First-principles data

Experiment gives Ti3AlN (cubic antiperovskite, Pm-3m) at ambient pressure a = 4.11 Å. According to DFT-PBEsol, Ti3AlN (Pm-3m) (at 6 GPa) has a lattice parameter a of 4.043 Å, a ρ of 4.638 g/cm3, a mean NN distance of 2.189 Å, a shortest bond length from Al to its first coordination sphere of 2.859 Å, a longest Al–X distance (X = first-shell neighbor) of 2.859 Å and a relative change in volume ΔV/V0 of -3.187 %.

At the PBE+D3(BJ) level, tetragonal Bi1 O1 S2 Y1 (P4/nmm, No. 129) (remark: doubtful) shows an orientationally averaged electronic relative permittivity εr,∞ of 13.91 and a n∞ (orientational average) of 3.730.

When VO2 (monoclinic M1, P21/c) is measured, the bulk modulus is 213 GPa (300 K, high-pressure powder XRD). According to MACE-MPA-0 (machine-learned potential), tetragonal rutile vanadium dioxide has a bulk elastic modulus of 210 GPa.

According to DFT-PBEsol, tetragonal Ag2 Ba1 O2 (I4₁/amd, No. 141) (using the SrAg₂O₂ cell parameters) has a direction-averaged hole mass mh (harmonic mean) of 0.466 mₑ.

At the PW91 level, Hg3S2Se (P3m1) shows a lowest zone-center optical phonon frequency (negative if imaginary) of 20.06 cm^-1.

Experimentally, MoIr (Pmma) has a volume of 14.64 Å³/atom (diffraction). According to SevenNet-0 (machine-learned potential), B19 MoIr (Pmma, No. 51) has a volume of 15.0 Å^3/atom.

At the SevenNet-0 (machine-learned potential) level, tetragonal Ge4 La1 Li1 Zn4 (P4mm, No. 99) shows a volume of 19.6 Å^3/atom.

At the PBE0 level, orthorhombic PZT 50/50 (Pb₂ZrTiO₆) (Amm2, No. 38) (uniaxial strain ε = +2% along [100]) shows a calculated Eg (direct) of 3.980 eV.

According to MACE-MPA-0 (machine-learned potential), InAlAsSb (R3m) (on the lattice of InGaAsSb) has a lowest zone-center optical phonon frequency (negative if imaginary) of 40.84 cm^-1.

According to DFT-PBE, monoclinic N3 Sc2 Y1 (C2/m, No. 12) ((001) biaxial strain, ε∥ = +1.5%, ε⊥ = 0) has a lowest zone-center optical phonon frequency (negative if imaginary) of 114.7 cm^-1.

According to DFT (LDA), tetragonal copper(I) sulfide (Cu₂S) (I4₁/amd, No. 141) ((001) biaxial strain, ε = +2.25%) has a DOS within ~0.2 eV of EF of 0.062 states/eV per atom.

According to DFT-r2SCAN, trigonal Cd1 Mg3 S6 Zn2 (P3m1, No. 156) has a direction-averaged hole mass mh (harmonic mean) of 0.659 mₑ.

At the SevenNet-0 (machine-learned potential) level, trigonal Br12 Hf1 Pt1 Rb4 (P3̄m1, No. 164) shows a volume of 36.9 Å^3/atom.

At the DFT-PBEsol level, LiBiO3 (R32) (remark: doubtful: the gap is so narrow that the bands may be inverted) shows a me* of 0.20 mₑ.

At the MS2 level, MoPt2-type VNi₂ ((100) biaxial strain, ε = -1%) (remark: doubtful: the average over energy may be far from the value at the Fermi level itself, and can even change the other way) shows a DOS within ~0.2 eV of EF of 0.860 states/eV per atom.

Experiment gives unstrained MoN (P63mc) a volume of 10.01 Å³/atom (diffraction). At the DFT-PBE level, δ-MoN (P63mc) (+1% uniaxial strain along [0001]) shows a volume of 10.1 Å^3/atom.

According to PBE+D3(BJ), trigonal ordered HfSe₀.₅Te₁.₅ (P3m1, No. 156) has a volume of 27.8 Å^3/atom.

At the AM05 level, tetragonal In2 Pd8 Se1 (P4/mmm, No. 123) (remark: doubtful: it includes the strain energy of another functional's geometry) shows a ΔHf of -0.42 eV per atom.

According to rev-vdW-DF2, trigonal As2 B5 Ga1 N4 (P3m1, No. 156) (2 GPa) has a calculated band gap of 0.00 eV.

At the EAM (force field) level, PtCu6Al (R-3m) shows a volume of 12.6 Å^3/atom.

At the HSEsol level, Cu2GaAlO4 (Pnnm) (-4.5% biaxial strain in the (001) plane) shows a calculated Eg (direct) of 3.452 eV.

According to GLLB-SC, hexagonal ordered W₀.₅Mo₀.₅Se₂ (P6̄m2, No. 187) ((0001) biaxial strain, ε = -1%) has a me* of 0.47 mₑ.

According to DFT-PBEsol, a sheet of LiSe4Br has a mean NN distance of 2.601 Å, a thickness between the outermost atoms of 7.631 Å, a lattice parameter a of 3.679 Å and an average first-shell bond length around the Se site of 2.601 Å.

At the r2SCAN+D4 level, tetragonal Cl5 Cs3 Tl2 (P4/mmm, No. 123) shows a calculated Eg (direct) of 4.212 eV.

As measured, BiSeBr (Pnma) has a smallest direct gap of 1.54 eV (film, room-temperature photoluminescence peak). At the HSE06@PBE level, orthorhombic bismuth selenobromide (BiSeBr) (Pnma, No. 62) shows a calculated Eg (direct) of 2.353 eV.

Experiment gives Hf1 Nb1 (phase not stated) a band gap of 0 eV (a metal, no gap). According to optB86b-vdW, monoclinic Hf1 Nb1 (Cm, No. 8) has a calculated band gap of 0.00 eV.

According to Buckingham (force field), rutile (titanium dioxide) ((001) biaxial strain, ε = +0.75%) has a total energy per atom referenced to zero strain of 1.580 meV/atom and an avg. in-plane stress (+ = tension) of 3.305 GPa.

According to DFT-PBE, RhPtAl2 (P4/mmm) has a volume of 14.1 Å^3/atom.

At the Stillinger-Weber (force field) level, hexagonal ordered CdS₀.₅Se₀.₅ (P6₃mc, No. 186) (using the Hg₂SSe cell parameters) shows a lowest zone-center optical phonon frequency (negative if imaginary) of 53.01 cm^-1.

According to DFT-PBEsol, trigonal ordered Mg₀.₅Zn₀.₅O (P3m1, No. 156) (uniaxial strain ε = -1.5% along [0001]) has a volume of 11.8 Å^3/atom.

At the DFT-PBE level, ScGaN2 (P3m1) (on the lattice of ScInN2) shows an elastic tensor component C33 of 141.4 GPa and an elastic tensor component C44 of 53.61 GPa.

According to DFT-PBEsol, rhombohedral Hf2 N4 Ti1 Zr1 (R3m, No. 160) (uniaxial strain ε = +1% along [112̄0]) has a c-axis lattice parameter of 30.63 Å, a ρ of 10.39 g/cm3, a mean NN distance of 2.201 Å, a shortest bond length from Zr to its first coordination sphere of 2.247 Å, a longest Zr–X distance (X = first-shell neighbor) of 2.286 Å and an average transverse strain of -0.271 %.